hafnon (HfSiO4) by PW91 → formation energy -3.27 eV/atom [experimental value: formation enthalpy -2050.6 kJ/mol (hafnon (zircon structure), 298 K, drop solution calorimetry)]
cubic HfO2 (Fm-3m) by WC (remark: doubtful: it includes the strain energy of another functional's geometry) → formation energy -3.58 eV/atom [experimental value: HfO2 (phase not stated): formation enthalpy -3.845 eV/atom (298 K)]
InSc3O6 (R3) by MACE-MPA-0 (machine-learned potential) → formation energy -3.18 eV/atom
LiC (P6_3/mmc) by WC (remark: doubtful: it includes the strain energy of another functional's geometry) → formation energy 2.09 eV/atom [experimental value: Li2C2 (Immm): formation enthalpy -59.4 kJ/mol, or -0.154 eV per atom (give or take 0.022, at 298 K, from the heat of hydrolysis)]
stannite Cu2ZnSnS4 by r2SCAN → formation energy -0.59 eV/atom [experimental value: Cu2ZnSnS4 (I-4): formation enthalpy -467.6 kJ/mol]
CoRhNiAl3 (P3m1) by PBEsol → formation energy -0.75 eV/atom
cubic SrMnO3 by r2SCAN (remark: not the ground state; doubtful: it includes the strain energy of another functional's geometry) → formation energy -2.58 eV/atom
AgNaO (P4/mmm) by revPBE → formation energy -0.65 eV/atom
Mg4Cu4S5Se3 (R3m) by PET-OMat-S (machine-learned potential) → formation energy -0.68 eV/atom
SnCu (R-3m) by PBEsol → formation energy 0.11 eV/atom
ZrSiO (P4/nmm) by LDA (remark: doubtful: it includes the strain energy of another functional's geometry) → formation energy -2.05 eV/atom
ordered In0.4Ga0.6P (C2) by PBEsol (remark: doubtful: it includes the strain energy of another functional's geometry) → formation energy -0.31 eV/atom
CsAuSe (Cmcm) by TPSS → formation energy -0.73 eV/atom
ordered Ta0.75Nb0.25C (C2/m) by LDA → formation energy -0.72 eV/atom
ordered PbSe0.5Te0.5 (R-3m) by PET-OMat-S (machine-learned potential) → formation energy -0.49 eV/atom
BaScSiH (P-6m2) by PBE → formation energy -0.44 eV/atom
W3Nb3Co7 (R3m) by PET-OMat-S (machine-learned potential) → formation energy -0.10 eV/atom
VHfSi2 (Pmmm) by PBEsol → formation energy -0.38 eV/atom
ZrWSi (P3m1) by PW91 (remark: doubtful: it includes the strain energy of another functional's geometry) → formation energy 0.03 eV/atom
C40 NbSi2 (P6_422) by MACE-MPA-0 (machine-learned potential) → formation energy -0.57 eV/atom [experimental value: formation enthalpy -138 kJ/mol (298 K)]
ZrW2MoN4 (P3m1) by LDA (remark: doubtful: it includes the strain energy of another functional's geometry) → formation energy -0.95 eV/atom
MnBi2S4 (R-3m) by LAK (remark: doubtful: it includes the strain energy of another functional's geometry) → formation energy -0.58 eV/atom
CTe3Se (Cm) by rev-vdW-DF2 → formation energy 0.68 eV/atom
Dy3Mn2Co9B4 (P6/mmm) by PBE → formation energy -0.39 eV/atom